cubic Cu2O (Pn-3m, no. 224); DD-RSH-CAM; computed largest energy gap near the Fermi level 2.323 eV; computed energy of the lowest unoccupied state relative to the highest occupied state 2.323 eV; vs experiment: band gap 2.2 eV (direct)
wolframite-type ScNbO4 (P2/c), V substituting for Nb, 25% V; DD-PBE0; computed largest energy gap near the Fermi level 4.396 eV; computed energy of the lowest unoccupied state relative to the highest occupied state 4.396 eV; vs experiment: undoped ScNbO4 (monoclinic wolframite-type, P2/c): band gap 4.8 eV (powder, UV-vis diffuse reflectance)
rhombohedral K3MoO3F3 (R3, no. 146), sulfur on the oxygen site (S_O), 1/12 substitution; DFT-r2SCAN; computed largest energy gap near the Fermi level 2.984 eV; computed energy of the lowest unoccupied state relative to the highest occupied state 2.984 eV
tetragonal HfSn2SiO8 (I-4m2, no. 119), germanium on the silicon site (Ge_Si), 1/4 substitution; DFT-r2SCAN; computed largest energy gap near the Fermi level 3.020 eV; computed energy of the lowest unoccupied state relative to the highest occupied state 3.020 eV